{"formula": "In2Al2BAs5", "sg": "R3m", "xc": "MACE-MPA-0 (machine-learned potential)", "average volume per atom [Å3/atom]": 24}
{"formula": "Ba2SeTe", "sg": "Pmmn", "xc": "HSE06 hybrid DFT", "average volume per atom [Å3/atom]": 40}
{"formula": "Cu4Zn2AlGa3", "sg": "Pmm2", "xc": "SevenNet-l3i5 (machine-learned potential)", "average volume per atom [Å3/atom]": 15}
{"formula": "Sc6Ru5Ge", "sg": "Immm", "xc": "DFT (PBEsol)", "average volume per atom [Å3/atom]": 16}
{"formula": "CuRhAl3", "sg": "P3m1", "xc": "r2SCAN meta-GGA", "average volume per atom [Å3/atom]": 15}
{"formula": "mercury(II) sulfide", "sg": "Pmmn", "xc": "HSE06 hybrid DFT", "average volume per atom [Å3/atom]": 29, "measured": "HgS (F-43m): volume 25.05 Å³/atom (diffraction)"}
{"formula": "fergusonite yttrium orthotantalate", "sg": "C2/c", "xc": "HSE06 hybrid DFT", "average volume per atom [Å3/atom]": 12, "measured": "YTaO4 (P2/c): volume 12.21 Å³/atom (diffraction)"}
{"formula": "Hg2Ge2P3As", "sg": "C2", "xc": "SevenNet-l3i5+D3(BJ) (machine-learned potential)", "average volume per atom [Å3/atom]": 23}
{"formula": "MnPbTeO6", "sg": "P312", "xc": "DFT (PBEsol)", "remark": "not the ground state", "average volume per atom [Å3/atom]": 13}
{"formula": "ilmenite iron titanium trioxide", "xc": "DFT (PBEsol)", "average volume per atom [Å3/atom]": 10, "measured": "volume 10.53 Å³/atom (diffraction)"}
{"formula": "Ag2Al2S2TeSe", "sg": "P1", "xc": "rMS-RPBEl", "average volume per atom [Å3/atom]": 25}
{"formula": "tetragonal yttrium orthoniobate", "sg": "I4_1/a", "xc": "optB88-vdW", "average volume per atom [Å3/atom]": 13, "measured": "YNbO4 (C2/c): volume 12.36 Å³/atom (diffraction)"}
{"formula": "InB3N3P", "sg": "Amm2", "xc": "GFN1-xTB (tight binding)", "average volume per atom [Å3/atom]": 22}
{"formula": "Au2MgGeS3Se", "sg": "Cm", "xc": "SG4", "average volume per atom [Å3/atom]": 22}
{"formula": "HfPd4In3", "sg": "I4/mmm", "xc": "DFT (PBEsol)", "average volume per atom [Å3/atom]": 17}
{"formula": "Y2NiIn", "sg": "P4/mmm", "xc": "r2SCAN meta-GGA", "average volume per atom [Å3/atom]": 23}
{"formula": "AgHg2InSeS3", "sg": "Cm", "xc": "mBEEF", "average volume per atom [Å3/atom]": 26}
{"formula": "Ti2VMoC4", "sg": "R3m", "xc": "r2SCAN meta-GGA", "average volume per atom [Å3/atom]": 10}
{"formula": "LaPtI", "sg": "P-3m1", "xc": "HSE06+D3", "average volume per atom [Å3/atom]": 33}
{"formula": "CaMg3O12", "sg": "C2", "xc": "HSE06 hybrid DFT", "average volume per atom [Å3/atom]": 10}
{"formula": "Hg4SeSTe2", "sg": "C2", "xc": "optPBE-vdW", "average volume per atom [Å3/atom]": 33}
{"formula": "SrMgO2", "sg": "P3_121", "xc": "DFT (PBEsol)", "average volume per atom [Å3/atom]": 15}
{"formula": "ScRhCoIn", "sg": "F-43m", "xc": "DFT (PBEsol)", "average volume per atom [Å3/atom]": 15}
{"formula": "Yb5Si3", "sg": "P6_3/mcm", "xc": "r2SCAN meta-GGA", "average volume per atom [Å3/atom]": 25}